U4As3S5 (P-42m) was studied in DFT (r2SCAN), where its V/N equals 21.3 Å³ per atom.
Au4CsSb2 (R-3m) was studied in r2SCAN+rVV10, where its V/N equals 26.3 Å³ per atom.
BaF2 (P-62m) was studied in DFT (r2SCAN), where its D_calc equals 5.47 g cm⁻³, its formation energy ΔE_cp relative to the most competing phases equals 24 meV per atom and its atomization energy per atom equals 5.42 eV/atom. Measurements on BaF2 (Fm-3m) find a cohesive energy of 367.4 kcal/mol. Measurements on BaF2 (fluorite, Fm-3m) find a density of 4.83 g/cm³.
BeGd2O4 (Pna2_1) was studied in DFT (r2SCAN), where its max. atomic moment equals 6.86 μB, its saturation magnetization equals 0.00 T and its energetic preference for ferromagnetism over the lowest-lying alternative ordering equals -2 meV per magnetic atom.
ZnBaAsH (P4/nmm) was studied in DFT (r2SCAN), where its D_calc equals 5.43 g cm⁻³ and its atomization energy per atom equals 2.97 eV/atom.
NaCu2InI6 (Cm) was studied in DFT (r2SCAN), where its V/N equals 33.8 Å³ per atom.
Within DFT (r2SCAN), Al2EuS4 (Cccm) is found to have a D_calc of 3.43 g cm⁻³, a formation energy ΔE_cp relative to the most competing phases of -70 meV per atom and an atomization energy per atom of 4.69 eV/atom.
Within r2SCAN+rVV10, Ag3PrTl2Te4 (Pnma) is found to have an E_f of -0.59 eV/atom.
ordered AlAs0.5P0.5 (I-42d) was studied in DD-r2SCANH with spin-orbit coupling, where its excess of the smallest direct bandgap over the fundamental bandgap at the DD-r2SCANH level equals 0.00 eV.
α′-CoFe was studied in DFT (PBE), where its E_f equals -0.07 eV/atom.
FeLi3O4 (C2/m) was studied in r2SCAN+U, where its D_calc equals 3.59 g cm⁻³ and its formation energy ΔE_cp relative to the most competing phases equals 55 meV per atom.
Within DFT (r2SCAN), V4CN3 (Pm-3m) is found to have an E_f of -1.04 eV/atom.
BaZrO3 (R-3c) was studied in DFT (LDA), where its calculated minimum vertical gap between the valence and conduction bands equals 3.38 eV. In experiments on BaZrO3 (cubic perovskite, Pm-3m), the smallest direct gap is 5.3 eV (Γ-Γ).
O3-CrKO2 was studied in DFT (r2SCAN), where its V/N equals 11.9 Å³ per atom. As measured, it has a volume of 11.97 Å³/atom (diffraction).
Within r2SCAN+U, Al2CoAc2O7 (P-42_1m) is found to have a D_calc of 6.37 g cm⁻³ and a formation energy ΔE_cp relative to the most competing phases of 54 meV per atom.
MnP-type PdSi was studied in DFT (r2SCAN), where its D_calc equals 7.56 g cm⁻³, its formation energy ΔE_cp relative to the most competing phases equals 2 meV per atom, its atomization energy per atom equals 4.89 eV/atom and its D(E_F) equals 0.25 per eV per atom. Experiment gives PdSi (Pnma) a density of 7.69 g/cm³.
Within r2SCAN+rVV10, Cu2KSe2 (I4/mmm) is found to have a V/N of 20.9 Å³ per atom. Experiment gives Cu2KSe2 (Fmmm) a volume of 21.91 Å³/atom (diffraction).
Within DFT (r2SCAN), MnCsHP3O10 (C2) is found to have a total magnetic moment per atom of 0.00 μ_B/atom.
perovskite FeCeO3 was studied in r2SCAN+U, where its calculated E_g equals 0.46 eV.
MgBeC (P4/nmm) was studied in diffusion Monte Carlo on cohesion (with LDA's fixed nodes, against r2SCAN+rVV10), where its cohesive energy correction ΔE_coh from diffusion quantum Monte Carlo equals -0.35 eV/atom.
Within r2SCAN+rVV10, the (001) surface of Nb4O5I10 (C2) (against: water) is found to have an ionization potential (semilocal DFT) of 5.82 eV and a semilocal EA of 4.95 eV.
Ca2C3 (C2/m) was studied in DFT (r2SCAN), where its V/N equals 14.5 Å³ per atom.
beta-AlLiO2 was studied in DFT (r2SCAN), where its D_calc equals 2.72 g cm⁻³, its formation energy ΔE_cp relative to the most competing phases equals 8 meV per atom and its atomization energy per atom equals 5.67 eV/atom. Measurements on it find a density of 2.685 g/cm³ (β, orthorhombic).
Al2CuTi (P4/mmm) was studied in the RPA on formation and cohesion (on PBEsol's orbitals), where its RPA atomization energy per atom equals 3.88 eV/atom.